DFT (r2SCAN) gives orthorhombic HfNb2TiSi8 (Amm2, #38) an average DOS within approximately ±0.4 eV of the Fermi level of 0.380 states/eV per atom.

DFT (PBEsol) gives trigonal Cd2PCl (P3m1, #156) a ΔH_f of -0.33 eV atom⁻¹.

DFT (LDA) gives orthorhombic TaNbN2 (Pmm2, #25) (SL with (m, n) = (2, 2)) (remark: doubtful) a m_h* (harmonic average over directions) of 0.173 m0.

PET-MAD-S 1.6 (machine-learned potential) predicts that zinc-blende GaSb has a G_VRH of 28.73 GPa, a Hill Young's modulus E_H of 72.01 GPa, a C11 of 74.48 GPa, a C12 of 35.67 GPa, a C44 of 37.38 GPa and a Hill-averaged Poisson ratio of 0.253. In the lab, it shows a shear modulus of 34.2 GPa (isotropic average of measured elastic constants), a Young's modulus of 76 GPa (cubic, 298 K), a C11 of 88.3 GPa (300 K), a C12 of 40.23 GPa (cubic), a C44 of 43.22 GPa (single crystal, 300 K) and a Poisson's ratio of 0.31 (zincblende).

DFT (r2SCAN) gives wurtzite InSb a cell length a of 4.624 Å, a unit-cell parameter c of 7.612 Å, a density ρ of 5.574 g/cm3, a ⟨d_NN⟩ of 2.837 Å and a mean bond length at the In site for 4-fold coordination of 2.839 Å. When InSb (P63mc) is measured, a = 4.571, c = 7.522 Å (nanostructure, X-ray diffraction). When InSb (zincblende, F-43m) is measured, the density is 5.7751 g/cm³ (300 K).

DFT (LDA) predicts that trigonal HfSTe (P3m1, #156) has an average DOS within approximately ±0.4 eV of the Fermi level of 0.217 states/eV per atom.

PET-OMat-S (machine-learned potential) gives NiPdGeSi (Pm) (2 + 2 superlattice) a ΔH_f of -0.40 eV atom⁻¹.

DFT (LDA) gives TaWN (R-3m) (4 + 4 superlattice) a ΔH_f of -0.68 eV atom⁻¹.

DFT (PBE) predicts that MnWSi2 (Amm2) has an average DOS within approximately ±0.4 eV of the Fermi level of 0.702 states/eV per atom.

PET-OMAD-S+D3(BJ) (machine-learned potential) gives hexagonal MoWS2Se2 (P-6m2, #187) (SL with (m, n) = (1, 1)) a mean atomic volume of 17.5 Å³/atom.

MS2 gives hexagonal MoRe3 (P-6m2, #187) an average DOS within approximately ±0.4 eV of the Fermi level of 0.987 states/eV per atom.

PW91 gives monoclinic ZrTiSiGe (Pm, #6) (SL with (m, n) = (1, 1)) a ΔH_f of -0.74 eV atom⁻¹.

PBE+D3(BJ) gives trigonal ZrTiSe4 (P-3m1, #164) a ΔH_f of -1.21 eV atom⁻¹.

WC predicts that CsNaAu2 (P4/mmm) has a theoretical band gap of 0.00 eV.

PBE+D3(BJ) predicts that a two-dimensional structure of InGaS2 (untwisted bilayer, S facing a hollow of the other layer) (remark: doubtful) has an ionization potential of 6.33 eV.

DFT (PBEsol) predicts that monoclinic NiPdGe2 (P21/m, #11) (SL with (m, n) = (1, 1)) has a mean atomic volume of 14.9 Å³/atom.